Computed values

trigonal In2AlP3 [P3m1]
functional: r²SCAN
calculated widest band gap in the vicinity of the Fermi level: 1.691 eV
calculated highest occupied to lowest unoccupied eigenvalue gap: 1.691 eV

Mg2CdZnO4 [Cm], neutral Zn vacancy (site 1 of 2), 32-atom cell
functional: HSE
calculated widest band gap in the vicinity of the Fermi level: 2.002 eV
calculated highest occupied to lowest unoccupied eigenvalue gap: 0.000 eV
total magnetic moment per cell: 2 μB
maximum atom-resolved spin moment: 0.376 μB

tetragonal ThOSe [P4/nmm]
functional: PBE0
calculated widest band gap in the vicinity of the Fermi level: 2.353 eV
calculated highest occupied to lowest unoccupied eigenvalue gap: 2.353 eV
experiment: band gap 1.65 eV (single crystal, single-crystal optical absorption)

Ba2SnTiO6 [Amm2], neutral Ti-on-Ba antisite, 30-atom cell
functional: AM05
remark: doubtful: the moment doesn't fit the electron count, so bands are partly filled on this k-mesh
calculated widest band gap in the vicinity of the Fermi level: 1.794 eV
calculated highest occupied to lowest unoccupied eigenvalue gap: 0.000 eV

K2PdCl6 [Fm-3m], S substituting for Cl, 16.7% S
functional: rSCAN
calculated widest band gap in the vicinity of the Fermi level: 0.470 eV
calculated highest occupied to lowest unoccupied eigenvalue gap: 0.000 eV

GaAl3O6 [Cm], N substituting for O (site 1 of 6), 1 in 18
functional: GGA-PBEsol
calculated widest band gap in the vicinity of the Fermi level: 2.706 eV
calculated highest occupied to lowest unoccupied eigenvalue gap: 1.064 eV
experiment: GaAl3O6 (alloy, R-3c): band gap 7.88 eV (film, XPS energy-loss onset)

orthorhombic Ag2O3 [Fdd2]
functional: GGA-PBE
calculated widest band gap in the vicinity of the Fermi level: 0.502 eV
calculated highest occupied to lowest unoccupied eigenvalue gap: 0.502 eV

monoclinic CdZn4O5 [Cm]
functional: HSE06@PBE
calculated widest band gap in the vicinity of the Fermi level: 1.679 eV
calculated highest occupied to lowest unoccupied eigenvalue gap: 1.679 eV

tetragonal Li2CaSiO4 [I-42m], neutral Ca on the Li site, 32-atom simulation cell
functional: HSE
calculated widest band gap in the vicinity of the Fermi level: 6.188 eV
calculated highest occupied to lowest unoccupied eigenvalue gap: 0.731 eV
total magnetic moment per cell: 1 μB
maximum atom-resolved spin moment: 0.377 μB

GaAlN2 [Pmc21], Sn substituting for Ga, 1 in 8
functional: PBE+D3(BJ)
calculated widest band gap in the vicinity of the Fermi level: 2.552 eV
calculated highest occupied to lowest unoccupied eigenvalue gap: 0.000 eV

triclinic GaAl7N6P2 [P1]
functional: HSEsol
calculated widest band gap in the vicinity of the Fermi level: 1.197 eV
calculated highest occupied to lowest unoccupied eigenvalue gap: 1.197 eV

monoclinic CsH2PO4 [P2_1/m], Ge substituting for P, 1-in-4 replacement
functional: HSE06@PBE
calculated widest band gap in the vicinity of the Fermi level: 4.951 eV
calculated highest occupied to lowest unoccupied eigenvalue gap: 1.029 eV
total magnetic moment per cell: 1 μB
maximum atom-resolved spin moment: 0.196 μB

orthorhombic SiO2 [Pna2_1], neutral missing O atom (site 2 of 2), 24-atom simulation cell
functional: HSEsol
calculated widest band gap in the vicinity of the Fermi level: 6.940 eV
calculated highest occupied to lowest unoccupied eigenvalue gap: 6.940 eV
experiment: undoped SiO2 (quartz, P3121): band gap 9.0 eV (approximate)

rhombohedral Li2TaNbO6 [R3]
functional: HSE06@PBE
calculated widest band gap in the vicinity of the Fermi level: 5.508 eV
calculated highest occupied to lowest unoccupied eigenvalue gap: 5.508 eV

WTe2, ultrathin sheet
functional: HSE
calculated widest band gap in the vicinity of the Fermi level: 1.560 eV
calculated highest occupied to lowest unoccupied eigenvalue gap: 1.560 eV

trigonal Mg2CdO3 [P-3m1]
functional: HSE
calculated widest band gap in the vicinity of the Fermi level: 3.375 eV
calculated highest occupied to lowest unoccupied eigenvalue gap: 3.375 eV

CdCl2, Sb substituting for Cd in a sheet, 25% Sb-doped
functional: HSE06@PBE
calculated widest band gap in the vicinity of the Fermi level: 1.878 eV
calculated highest occupied to lowest unoccupied eigenvalue gap: 1.594 eV
total magnetic moment per cell: 1 μB
maximum atom-resolved spin moment: 0.347 μB

monoclinic Ge3SiO8 [P2], neutral F interstitial defect, 24-atom simulation cell
functional: SCAN
calculated widest band gap in the vicinity of the Fermi level: 1.761 eV
calculated highest occupied to lowest unoccupied eigenvalue gap: 1.761 eV

hexagonal Ga2AlN3 [P6_3mc], Pb substituting for Ga (site 1 of 2), 1-in-12 replacement
functional: HSE03
calculated widest band gap in the vicinity of the Fermi level: 1.359 eV
calculated highest occupied to lowest unoccupied eigenvalue gap: 0.483 eV
total magnetic moment per cell: 1 μB
maximum atom-resolved spin moment: 0.209 μB
experiment: Ga2AlN3 (alloy, P63mc): band gap 4.09 eV (film, photoluminescence peak)

hexagonal WMoS2Se2 [P-6m2], Nb substituting for W, 1-in-4 replacement
functional: r²SCAN
calculated widest band gap in the vicinity of the Fermi level: 0.387 eV
calculated highest occupied to lowest unoccupied eigenvalue gap: 0.000 eV
experiment: WMoS2Se2 (alloy, P63/mmc): optical gap 1.74 eV (nanostructure, UV-Vis absorbance)

LiGaTe2 [P-4m2], neutral Te vacancy, 32-atom cell
functional: GGA-PBEsol
calculated widest band gap in the vicinity of the Fermi level: 0.425 eV
calculated highest occupied to lowest unoccupied eigenvalue gap: 0.425 eV
experiment: undoped LiGaTe2 (chalcopyrite, I-42d): band gap 2.31 eV

hexagonal Zn2Mn3O8 [P6_3mc], neutral native Zn interstitial, 26-atom simulation cell
functional: GGA-PBEsol
calculated widest band gap in the vicinity of the Fermi level: 0.311 eV
calculated highest occupied to lowest unoccupied eigenvalue gap: 0.000 eV

CuAu-ordered InGaP2
functional: GGA-PBE
calculated widest band gap in the vicinity of the Fermi level: 1.006 eV
calculated highest occupied to lowest unoccupied eigenvalue gap: 1.006 eV
experiment: Ga0.5In0.5P (alloy, F-43m): band gap 1.9 eV (298 K, direct, disordered, lattice-matched to GaAs, spectroscopic ellipsometry)

GaAlO3 [Cm], Sn substituting for Ga (6-fold site), 25% Sn
functional: GGA-PBEsol
calculated widest band gap in the vicinity of the Fermi level: 2.216 eV
calculated highest occupied to lowest unoccupied eigenvalue gap: 0.000 eV
experiment: GaAlO3 (alloy, R-3c): band gap 6.45 eV (film, XPS energy-loss onset)

trigonal Ca2AsCl [P3m1], neutral missing Ca atom (4-fold site), (0001) biaxial strain ε = +1.5% (indexed on the ordered crystal's axes), 36 atoms per cell
functional: HSEsol
remark: doubtful
calculated widest band gap in the vicinity of the Fermi level: 1.415 eV
total magnetic moment per cell: 2 μB

monoclinic SnSiO4 [P2_1]
functional: HSE06@PBE
calculated widest band gap in the vicinity of the Fermi level: 4.964 eV
calculated highest occupied to lowest unoccupied eigenvalue gap: 4.964 eV

cubic perovskite CsMgF3
functional: GGA-PBEsol
calculated widest band gap in the vicinity of the Fermi level: 6.871 eV
calculated highest occupied to lowest unoccupied eigenvalue gap: 6.871 eV

Ge5Si7 [P3m1], P substituting for Si (site 4 of 7), 1 in 21
functional: HSE03
calculated widest band gap in the vicinity of the Fermi level: 0.504 eV

orthorhombic Cs2P3 [Fmmm]
functional: PBE+D4
calculated widest band gap in the vicinity of the Fermi level: 0.938 eV
calculated highest occupied to lowest unoccupied eigenvalue gap: 0.748 eV

rhombohedral Y2LuScO6 [R3]
functional: r²SCAN
calculated widest band gap in the vicinity of the Fermi level: 4.829 eV
calculated highest occupied to lowest unoccupied eigenvalue gap: 4.829 eV

hexagonal MoSe2 [P6_3/mmc], at a (0001) biaxial strain of -3%
functional: GFN1-xTB (tight binding)
calculated widest band gap in the vicinity of the Fermi level: 0.910 eV
calculated highest occupied to lowest unoccupied eigenvalue gap: 0.910 eV
experiment: unstrained MoSe2 (P63/mmc): band gap 1.11 eV

WMo3S4Se4 [P3m1]
functional: HSE06@PBE
calculated widest band gap in the vicinity of the Fermi level: 0.848 eV
calculated highest occupied to lowest unoccupied eigenvalue gap: 0.848 eV